DFT results

rhombohedral Hf4ZrCN4 (R3m) by TPSS → computed electronic band gap 0.00 eV
orthorhombic PdAuBi8 (C222), -3% equibiaxial strain in (100) by TPSS → density of states N(E) averaged over approximately EF ± 0.2 eV 0.582 states/eV per atom
Pb4Ge3Sn (Pmm2) by DFT (PBEsol) → V/N 33.7 Å3/atom
tetragonal AuGaO2 (P4mm) by PBE+D3(BJ) → V/N 13.2 Å3/atom
Ca2CdZnO4 (P4/mmm) by DFT (PBE) → V/N 13.1 Å3/atom
tetragonal PbSiGe2 (P-4m2) by SCAN → density of states N(E) averaged over approximately EF ± 0.2 eV 0.090 states/eV per atom
monoclinic Ga3AlPAs3 (Pm) by DFT (PBEsol) → avg. NN distance at the Ga site (4 neighbors) 2.429 Å
orthorhombic Ti2IrCo5 (Amm2) by DFT (PBEsol) → density of states N(E) averaged over approximately EF ± 0.2 eV 1.356 states/eV per atom
monoclinic Co3NiSi8 (C2/m), +0.5% equibiaxial strain in (001) by DFT (PBEsol) → V/N 12.6 Å3/atom
trigonal Li2AgHF2 (P-3m1), -1.5% equibiaxial strain in (0001) by PET-MAD-S 1.6 (machine-learned potential) → energy relative to the unstrained structure 1.894 meV atom⁻¹, average in-plane stress (tensile positive) -2.089 GPa
HfTiO4 (P21/c) by DFT (PBE) → computed electronic band gap 2.20 eV; vs experimental value: HfTiO4 (orthorhombic, Pbcn): optical gap = 3.42 eV (film, annealed, indirect allowed transition, XPS Hf:Ti 0.38:0.62, optical absorption)
In2Ag3Bi2 (C2/m), on the lattice of In2Ag3Sn2 by DFT (PBEsol) → density of states N(E) averaged over approximately EF ± 0.2 eV 0.366 states/eV per atom
cubic PtLiSi (F-43m), +3% equibiaxial strain in (001) by DFT (r2SCAN) → V/N 15.8 Å3/atom
CuAu-ordered GaAlAs2 by HSE06@PBE → computed electronic band gap 1.55 eV
CuClBr, ultrathin sheet by DFT (PBEsol) (remark: doubtful) → work function φ 6.08 eV
tetragonal InGa4P5 (I-4m2) by DFT (PBEsol) → V/N 21.1 Å3/atom
rhombohedral RuNi (R-3m), +0.75% equibiaxial strain in (0001) by DFT (PBE) → lattice parameter a 2.639 Å, cell length c 12.56 Å, density 10.50 g/cc, mean nearest-neighbor separation 2.590 Å, shortest center-to-vertex distance in the Ru coordination polyhedron 2.590 Å, longest Ru bond length in the first coordination shell 2.639 Å
Cd (R-3m) by PET-MAD-S 1.6 (machine-learned potential) (remark: doubtful: it relaxed to a cell whose proportions differ from the given one's by over 8%) → structural energy difference ΔE relative to the hcp phase 5.24 meV atom⁻¹
w-BN (P63mc), -1.5% biaxial strain in the (0001) plane by GW (G0W0 from PBE) → computed electronic band gap 6.57 eV; vs experimental value: unstrained BN (hexagonal, P63/mmc): band gap = 6.4 eV (approximate)
rhombohedral AgLi5AlSn (R3m) by PET-OMat-S (machine-learned potential) → min. optical phonon freq. at Γ (imag. as negative) 96.75 cm⁻¹
trigonal Si6CGe5 (P3m1) by PET-OMat-S (machine-learned potential) → V/N 19.9 Å3/atom
cubic Sc2AgSn (F-43m) by DFT-LDA → density of states N(E) averaged over approximately EF ± 0.2 eV 1.793 states/eV per atom, Fermi-surface average of vF 1.395 10⁵ m/s
tetragonal Mn3GaN (P4/mmm), -1.5% equibiaxial strain in (001) by DFT (PBEsol) (remark: not the ground state) → lattice parameter a 3.689 Å, cell length c 3.758 Å, density 8.071 g/cc, mean nearest-neighbor separation 2.004 Å, shortest center-to-vertex distance in the Ga coordination polyhedron 2.609 Å, longest Ga bond length in the first coordination shell 2.633 Å
cubic KNbO3 (Pm-3m) by DFT (PBE) → V/N 13.0 Å3/atom; vs experimental value: KNbO3 (P4mm): volume = 12.98 Å³/atom (diffraction)
CaMgS2 (P4/mmm) by DFT (PBEsol) → me* 0.33 m₀
Y2VN2O2 (P-6m2), at 2.5 GPa by DFT (r2SCAN) → computed electronic band gap 0.00 eV
cubic BaTiO3, sheared by +5.4% between the [001] and [110] axes by WC → me* 0.54 m₀; vs experimental value: unstrained BaTiO3 (phase not stated): electron mass = 10 m_e (smallest effective mass, slightly oxygen-deficient)
monoclinic GeSiO4 (P2/c), +2% (001) biaxial strain, out-of-plane dimension fixed by DFT (PBE) → me* 0.28 m₀
rock-salt ZrN (Fm-3m), at 2.5 GPa by DFT (PBEsol) (remark: without LO-TO splitting) → maximum zone-center phonon frequency (no LO-TO splitting) 509 cm⁻¹
tetragonal HfMoRu2N2 (P4mm) by DFT (PBE) → V/N 12.8 Å3/atom
hexagonal MgCd2S3 (P63mc) by DFT (PBE) → incompressibility 54 GPa
hcp Mg (P63/mmc), -1.6% biaxial strain in the (11-20) plane by DFT (PBEsol) → lattice parameter a 3.145 Å, cell length c 5.070 Å, density 1.836 g/cc, mean nearest-neighbor separation 3.123 Å, shortest center-to-vertex distance in the Mg coordination polyhedron 3.123 Å, longest Mg bond length in the first coordination shell 3.204 Å; vs experimental value: unstrained Mg (hcp, P63/mmc): a = 3.209, c = 5.213 Å (293 K), density = 1.738 g/cm³ (293 K)